Within r²SCAN, PrZn₃WN₅ (space group P2₁3) is found to have a volume of 16.5 Å³/atom.

Within r2SCAN+rVV10, MgIrAs₂Se₆ (space group P2₁) is found to have a volume of 23.3 Å³/atom.

Within r²SCAN, PaNiAg₄ (space group Cmcm) is found to have a volume of 17.6 Å³/atom.

AlO(NO₃) (space group Pbca) was studied in r2SCAN+rVV10, where its volume equals 10.5 Å³/atom.

Experimentally, CsAu (Pm-3m) has a volume of 38.60 Å³/atom (293 K, diffraction). B2 CsAu was studied in r²SCAN, where its volume equals 39.0 Å³/atom.

Mo₅Si₂ (space group P2) was studied in r²SCAN, where its volume equals 14.5 Å³/atom.

Pt3Zn5Sn2 (space group I-43m) was studied in r²SCAN, where its volume equals 18.1 Å³/atom.

Experimentally, KCo(HCO2)3 (C2/c) has a volume of 11.83 Å³/atom (293 K, diffraction). KCo(HCO₂)₃ (space group C2/c) was studied in r2SCAN+U, where its volume equals 11.7 Å³/atom.